W3TiSi5 (Cm) was studied in SevenNet-l3i5 (machine-learned potential), where its VRH shear modulus G equals 70.37 GPa, its polycrystalline Young's modulus (Hill) equals 189.7 GPa, its Poisson's ratio (Voigt–Reuss–Hill average) equals 0.348, its longitudinal sound velocity v_l (polycrystalline) equals 5.583 km/s, its polycrystalline shear wave velocity equals 2.697 km/s and its elastic-constant Debye temperature T_D equals 373.5 K. Within DFT (PBEsol), SrZr3O6 (P4/mmm, tetragonal) is found to have a density ρ of 5.544 g/cc, a mean nearest-neighbor separation of 2.200 Å, a lattice parameter a of 4.092 Å, a lattice constant c of 8.181 Å and an average distance from the Zr site to the atoms in its nearest-neighbour shell of 2.442 Å. CuVOTe (P4/nmm) (-0.5% biaxial strain in the (001) plane) was studied in DFT (PBEsol), where its lattice parameter a equals 3.571 Å, its lattice constant c equals 9.450 Å, its density ρ equals 7.112 g/cc, its mean nearest-neighbor separation equals 2.303 Å, its shortest Te–neighbor distance in the first coordination shell equals 2.659 Å and its largest Te–ligand distance in the first coordination shell equals 2.659 Å. Within DFT (PBE), HfNi2Si2 (I4/mmm) (-1% biaxial strain in the (001) plane) is found to have a N(E) within ~0.2 eV of E_F of 0.556 states/eV per atom. L21 Co2FeAl was studied in LDA (VWN), where its magnetic moment per atom equals 1.22 μB/atom. Measurements on it find a saturation moment per atom of 1.32 μB (low temperature compared to Tc, SQUID magnetometry). Within PBE0, MgZnSc4O8 (F-43m, cubic) (uniaxially strained by +1.2% along [001]) is found to have a calculated E_g of 6.09 eV. C (Fd-3m, cubic) was studied in MEAM (force field), where its volume equals 5.6 A^3/atom. Experimentally, C (Fd-3m) has a volume of 5.67 Å³/atom (293 K, diffraction). LiAg7 (Fm-3m) was studied in PET-OMAD-S (machine-learned potential), where its lowest ω_opt(Γ) (< 0 if imaginary) equals 71.08 cm-1. B2 TiCu was studied in DFT-LDA, where its volume equals 13.5 A^3/atom. In experiments on TiCu (P4/mmm), the volume is 14.08 Å³/atom (diffraction). Within r2SCAN meta-GGA, In2GaSb3 (Imm2, orthorhombic) is found to have a lowest ω_opt(Γ) (< 0 if imaginary) of 43.43 cm-1. epsilon-FeSi (under an applied pressure of 6 GPa) was studied in MACE-MPA-0 (machine-learned potential), where its volume equals 10.4 A^3/atom. Within DFT (PBEsol), La2TiScO6 (P4/mmm, tetragonal) is found to have a volume of 12.5 A^3/atom. Ga2Al3As5 (I-4m2, tetragonal) (+1.6% biaxial strain in (001), no Poisson relaxation) was studied in DFT (PBE), where its calculated E_g^dir equals 0.746 eV. Within LAK, Si2SSe3 (C2, monoclinic) is found to have a hole effective mass m_h* harmonically averaged over directions of 1.004 m_0. Within DFT-LDA, hcp Tm (under biaxial strain of -3% in the (0001) plane) is found to have a lattice parameter a of 3.307 Å, a lattice constant c of 5.630 Å, a density ρ of 10.52 g/cc, a mean nearest-neighbor separation of 3.307 Å, a shortest Tm–neighbor distance in the first coordination shell of 3.307 Å and a largest Tm–ligand distance in the first coordination shell of 3.401 Å. In experiments on unstrained Tm (hcp, P63/mmc), the density is 9.32 g/cm³ (298 K). In experiments on unstrained Tm (hexagonal, P63/mmc), a = 3.54 Å. rutile-type ZrO2 (P4_2/mnm, tetragonal) (under biaxial strain of -1.5% in the (001) plane) was studied in PET-OMat-S+D3(BJ) (machine-learned potential), where its volume equals 12.6 A^3/atom. In experiments on unstrained ZrO2 (P21/c), the volume is 11.72 Å³/atom (diffraction). A sheet of Bi2S3 (+3% uniaxial strain along a shortest lattice vector) was studied in PET-MAD-S 1.6 (machine-learned potential), where its strain-induced change in total energy equals 4.492 meV/atom and its uniaxial membrane stress (negative in compression) equals 1.710 N/m. Within DFT-LDA, ScGa2AlO6 (Cm) is found to have a conduction-band effective mass of 0.34 m_0. Within PET-OMat-S (machine-learned potential), Ruddlesden-Popper Ba2ZrO4 (I4/mmm) is found to have a volume of 17.4 A^3/atom. In the lab, it shows a volume of 17.16 Å³/atom (diffraction). rock-salt ScN (Fm-3m, cubic) was studied in AM05+SOC, where its N(E) within ~0.2 eV of E_F equals 0.030 states/eV per atom. InGa5Al2S8 (P3m1, trigonal) was studied in PBE0@PBE, where its calculated E_g^dir equals 2.981 eV. WReS2Se2 (P-6m2) (+0.75% biaxial strain in the (0001) plane) was studied in rev-vdW-DF2, where its volume equals 19.0 A^3/atom. Cu2ScGaO4 (P-3m1) was studied in GW (G₀W₀@PBEsol), where its calculated E_g equals 1.95 eV. Within DFT (PBEsol), Li4AsH (I4_1/a, tetragonal) (uniaxially strained by -1.5% along [001]) is found to have a static dielectric constant of 21.7.